Computed values

1. Ga7 N5 P2 (I-4m2): GFN1-xTB (tight binding) V/N 15.6 Å³/atom
2. Na2NiH4 (I4/mmm): optB86b-vdW V/N 9.7 Å³/atom
3. Co3Ni3In2 (R3m): r2SCAN meta-GGA V/N 13.1 Å³/atom
4. Bi2 Pr1 Zn3 (P-3m1), +2.4% biaxial strain in the (0001) plane: PET-OMat-S (machine-learned potential) V/N 24.7 Å³/atom
5. C6H5NO3 (P21/m), at 2 GPa: r2SCAN+D3(BJ)-ATM V/N 8.7 Å³/atom; vs experimental value: C6H5NO3 (P21/m) at ambient pressure: volume 9.91 Å³/atom (125 K, diffraction)
6. Ba1 Si4 Y1 (P6/mmm): r2SCAN meta-GGA V/N 22.0 Å³/atom
7. ordered Si0.5Ge0.5 (Cm): DFT (PBEsol) V/N 23.2 Å³/atom
8. TiZrTaSe6 (P3m1): r2SCAN+rVV10 V/N 23.2 Å³/atom
9. Cd1 Pb5 S3 Se3 (P4/mmm): PET-MAD-S 1.6 (machine-learned potential) V/N 27.2 Å³/atom
10. cubic tripotassium hexafluoroaluminate, +2% biaxial strain in the (001) plane: r2SCAN meta-GGA V/N 16.1 Å³/atom
11. MgIr2Sn2 (P4/nmm): HSE12s V/N 20.3 Å³/atom
12. C20H16 (P-1): rVV10 (remark: doubtful: the cell isn't fully relaxed) V/N 8.9 Å³/atom; vs experimental value: volume 9.36 Å³/atom (143 K, diffraction)
13. Ba4 O9 Ta2 (P63/m), +1.2% uniaxial strain along [1-100]: HSE06 hybrid DFT V/N 17.8 Å³/atom; vs experimental value: unstrained Ba4 O9 Ta2 (P63/m): volume 17.83 Å³/atom (diffraction)
14. ζ′-Au5Sn, -1.5% biaxial strain in the (11-20) plane: r2SCAN meta-GGA V/N 18.3 Å³/atom; vs experimental value: unstrained Au5Sn (R32): volume 17.88 Å³/atom (diffraction)
15. C5 Ge2 Sn9 (R3m): DFT (PBEsol) V/N 19.4 Å³/atom
16. Al6 Cu3 Rh1 (P3m1): PET-OMat-S (machine-learned potential) V/N 15.1 Å³/atom
17. ordered GaSb0.5As0.5 (Cm): r2SCAN meta-GGA V/N 25.8 Å³/atom
18. C2 Ga1 Ge1 Mo4 (P-6m2), -1.5% uniaxial strain along [0001]: r2SCAN meta-GGA V/N 13.3 Å³/atom
19. BaCu2Ga2 (P4/nmm): DFT (PBEsol) V/N 19.7 Å³/atom
20. stannic iodide (I-42m): PBEsol+D3(BJ) V/N 39.5 Å³/atom; vs experimental value: SnI4 (Pa-3): volume 46.07 Å³/atom (diffraction)
21. lithium hexafluoroniobate (R-3): vdW-DF-cx (remark: doubtful: it relaxed to a cell whose proportions differ from the given one's by over 8%) V/N 13.1 Å³/atom
22. hafnium pentatelluride (Cmcm): PET-MAD-S 1.6+D3(BJ) (machine-learned potential) V/N 33.1 Å³/atom; vs experimental value: volume 32.95 Å³/atom (diffraction)
23. Fe1 Ru3 (Pmm2): r2SCAN meta-GGA V/N 12.8 Å³/atom
24. mercury(II) selenide (R3m): N12 V/N 29.6 Å³/atom; vs experimental value: HgSe (F-43m): volume 28.07 Å³/atom (diffraction)
25. Co1 Mn1 Zn2 (I4/mmm), at 6 GPa: DFT (PBEsol) V/N 11.8 Å³/atom
26. C2 N5 Ti6 Zr1 (Cm), -3% uniaxial strain along [010]: GFN1-xTB (tight binding) V/N 9.4 Å³/atom
27. Ir1 Pt1 Zn6 (P4/mmm): DFT (PBEsol) V/N 13.6 Å³/atom
28. Ag4 Hf1 Sc3 (I4/mmm), I4/mmm order with 42% unlike pairs: PET-OMat-S (machine-learned potential) V/N 20.2 Å³/atom
29. F5 H1 Hf1 K2 (Amm2), at 8 GPa: optB88-vdW V/N 12.0 Å³/atom
30. rock-salt yttrium(III) nitride (Fm-3m), +0.8% biaxial strain in the (110) plane: MACE-MPA-0+D3(BJ) (machine-learned potential) V/N 14.7 Å³/atom; vs experimental value: unstrained YN (Fm-3m): volume 14.50 Å³/atom (diffraction)
31. ordered Sn1.5Si1.5Pb (P3m1): AM05 V/N 30.3 Å³/atom
32. C1 Fe2 Sc1 Ti1 (P4/mmm): PET-OMat-S (machine-learned potential) V/N 12.5 Å³/atom